Computed values

Formula & Symmetry & System & Functional & Remark & Result & measured \\
\hline
Ca1 O3 Zn2 & P3m1, no. 156 & at p = 6 GPa & HSE06@PBE & - & calculated lowest direct bandgap 3.091 eV & - \\
chalcopyrite CuGaSe2 & I-42d & +1.6% biaxial strain in the (110) plane & MVS & - & optical absorption threshold at 10 per micron 2.300 eV; reflectivity at 589 nm 26.77 %; refractive index at a wavelength of 589 nm 3.125; 589 nm extinction coefficient 0.229; refractive index at a wavelength of 193 nm 2.432; 193 nm extinction coefficient 1.889 & unstrained CuGaSe2 (I-42d): refractive index = 2.74 (single crystal, at 2480 nm) \\
Ba1 O6 Sr1 Zr2 & Imm2, no. 44 & uniaxial strain ε = +1% along [100] & PBE0@PBE & - & calculated band gap 6.0 eV & - \\
Zn3STe2 & P3m1 & - & DFT-r2SCAN & - & ΔE$_{f}$ -0.6 eV atom⁻¹ & - \\
Al5 Co1 & P4/mmm, no. 123 & - & DFT-r2SCAN & - & c$_{33}$ 188.9 GPa; c$_{44}$ 50.62 GPa; Voigt-Reuss-Hill Poisson ratio ν$_{VRH}$ 0.257; longitudinal wave velocity of the polycrystalline aggregate 7.331 km s⁻¹; polycrystalline transverse sound velocity 4.193 km s⁻¹; θ$_{D}$^el 570.3 K & - \\
BaPbGe2O6 & Fm-3m & - & MN15-L & doubtful & harmonic average of the effective mass of holes over crystal directions 0.965 mₑ & - \\
stannite-type Cu$_{2}$CdSiTe$_{4}$ & - & (100) in-plane biaxial strain of -1.5% & DFT-PBEsol & - & average volume per atom 27 Å³/atom & - \\
Co4 Ge4 Nb3 & Immm, no. 71 & - & DFT-PBEsol & - & DOS within ~0.4 eV of E$_{F}$ 0.700 states/eV per atom & - \\
Ag3CuRu2 & Amm2 & +1.5% biaxial strain in the (001) plane & DFT-r2SCAN & - & average volume per atom 16 Å³/atom & - \\
hafnium silicate & F$\bar{4}$3m, no. 216 & - & G0W0+BSE & - & electron–hole binding energy of the lowest direct excitonic state 1.239 eV; refractive index at λ = 589 nm from the Bethe–Salpeter equation 1.583 & - \\
Ga4 La1 Mg1 & P6/mmm, no. 191 & - & PET-OMAD-S (machine-learned potential) & - & bulk modulus B 62 GPa & - \\
Ag3 P1 Se4 & P$\bar{4}$3m, no. 215 & - & rSCAN & - & ΔE$_{f}$ -0.1 eV atom⁻¹ & - \\
Cr1 P1 V1 & P$\bar{3}$1m, no. 162 & - & DFT-r2SCAN & - & ΔE$_{f}$ -0.2 eV atom⁻¹ & - \\
Ga1 Hf1 Zn1 & P6$_{3}$/mmc, no. 194 & - & DFT-PBEsol & - & bulk modulus B 129 GPa & - \\
Pb1 Pt7 & Fm$\bar{3}$m, no. 225 & (110) in-plane biaxial strain of +2% & DFT-r2SCAN & - & density 19.75 g/cc; average nearest-neighbor distance 2.780 Å; min. Pt–1NN distance 2.780 Å; maximum distance from Pt to its first-shell neighbors 2.899 Å; out-of-plane strain ε$_{⊥}$ for the (110) orientation -2.187 % & - \\
As1 Cu2 K4 Sb1 & Amm2, no. 38 & - & DFT-HSE06 & - & maximum distance from Sb to its first-shell neighbors 2.528 Å & - \\
Co5 Fe2 & C2/m, no. 12 & - & SevenNet-0 (machine-learned potential) & - & ΔE$_{f}$ -0.1 eV atom⁻¹ & - \\
Ba1 Ce1 Ge2 & Cmcm, no. 63 & - & PET-OMat-S (machine-learned potential) & - & bulk modulus B 39 GPa & - \\
S1 Se3 Sr6 Te2 & C2/m, no. 12 & fixed Ba$_{6}$SSe$_{3}$Te$_{2}$ cell & PBE0 & - & calculated lowest direct bandgap 3.529 eV & - \\
SiSn & F-43m & - & DFT-r2SCAN & - & calculated lowest direct bandgap 1.022 eV & - \\
Nb2 Si2 V1 & P4/mbm, no. 127 & - & DFT-r2SCAN & - & reflectivity at 589 nm 52.26 %; refractive index at a wavelength of 589 nm 3.251; refractive index at a wavelength of 193 nm 2.153; 193 nm extinction coefficient 2.257 & - \\
Se4 Si1 Zn2 & I$\bar{4}$2d, no. 122 & - & DFT-HSE06 & - & calculated band gap 2.4 eV & - \\
Zr6PdBi2 & P-62m & - & DFT-PBEsol & - & ΔE$_{f}$ -0.5 eV atom⁻¹ & - \\
Br & Cmce & at 4 GPa & HSE06+D3 & - & average volume per atom 27 Å³/atom & Br (Cmce) at ambient pressure: volume = 33.99 Å³/atom (250 K, diffraction) \\
O6 Rb2 Ru1 Sc1 & Fm$\bar{3}$m, no. 225 & - & LDA (VWN) & - & DOS within ~0.2 eV of E$_{F}$ 0.402 states/eV per atom & - \\
CsK2Ag3C6 & C2/m & - & DFT-PBEsol & - & calculated lowest direct bandgap 2.485 eV & - \\
Cd2 Mn1 & P4/mmm, no. 123 & - & PET-OMat-S (machine-learned potential) & not the ground state & G$_{H}$ 23.05 GPa; VRH-averaged elastic modulus E 59.14 GPa; c$_{11}$ 84.53 GPa; c$_{12}$ 7.03 GPa; c$_{13}$ 35.81 GPa; c$_{33}$ 93.12 GPa & - \\
Al8 Au1 & I4/mmm, no. 139 & - & DFT-r2SCAN & - & DOS within ~0.2 eV of E$_{F}$ 0.306 states/eV per atom & - \\
Se1 Te1 Zr1 & P$\bar{3}$m1, no. 164 & fixed PdTeSe cell & vdW-DF & - & calculated band gap 0.0 eV & - \\
Pb3 Se2 Sn1 Te2 & P4/mmm, no. 123 & uniaxial strain ε = -1.5% along [110] & DFT-r2SCAN & - & a 4.432 Å; lattice parameter c 12.72 Å; density 7.665 g/cc; average nearest-neighbor distance 3.109 Å; min. Te–1NN distance 3.109 Å; maximum distance from Te to its first-shell neighbors 3.191 Å & - \\
Al2 Ca2 In1 S8 V1 & P$\bar{4}$2m, no. 111 & - & PET-OMat-S (machine-learned potential) & - & c$_{44}$ 10.71 GPa; Voigt-Reuss-Hill Poisson ratio ν$_{VRH}$ 0.305; longitudinal wave velocity of the polycrystalline aggregate 4.504 km s⁻¹; polycrystalline transverse sound velocity 2.387 km s⁻¹; θ$_{D}$^el 277.5 K & - \\
MgHgPb2As4 & I-4 & - & DFT-PBEsol & without LO-TO splitting & ω$_{max}$(Γ) 283 cm⁻¹ & - \\